Calculated properties

When monoclinic Au$_2$CdSeSnTe$_3$ [Cm, No. 8] is calculated with DFT (r2SCAN), the formation enthalpy is -0.21 eV/atom.
When RbAu3S2 [P-3m1] is calculated with PBEsol+D3(BJ) (remark: doubtful), the conduction-band effective mass is 0.34 m₀.
When monoclinic Al$_2$P$_2$SSe$_5$ [Cm, No. 8] is calculated with PBEsol+D3 (remark: doubtful: it includes the strain energy of another functional's geometry), the formation enthalpy is -0.36 eV/atom.
When M'-YTaO4 [P2/c] (-2% biaxial strain in the (100) plane) is calculated with CAM-B3LYP, the calculated bandgap is 8.84 eV. Measurements on YTaO4 (P2/c) find an optical gap of 5.1 eV (at an unstated temperature, from absorption and luminescence, on a powder).
When orthorhombic O$_8$PbSi$_2$Sn [Cmmm, No. 65] is calculated with r²SCAN+rVV10, the calculated bandgap is 1.71 eV.
We ran DFT-PBEsol on Sr4HfGe3O12 [P-1] and found that its min. optical phonon freq. at Γ (imag. as negative) is 24.34 cm-1, its mean high-frequency relative permittivity is 4.524 and its directionally averaged long-wavelength refractive index is 2.127.
We ran hybrid DFT (HSE06) on Ta4W [R-3m] (-1.5% uniaxial strain along [11-20]) and found that its calculated bandgap is 0.00 eV.
When orthorhombic Ni$_2$W [Immm, No. 71] (in the WPt$_2$ lattice) is calculated with EAM (force field), the min. optical phonon freq. at Γ (imag. as negative) is 74.55 cm-1.